Computed values

crystal & space group & case & functional & mean atomic volume [Å3/atom] & experimental value \\
\hline
thortveitite-type scandium pyrogermanate & - & - & SevenNet-0 (machine-learned potential) & 12.9 & - \\
lanthanum tantalate & I41/a, #88 & at 5 GPa & PBEsol & 13.2 & LaTaO4 (Cmc21) at ambient pressure: volume = 13.61 Å³/atom (diffraction) \\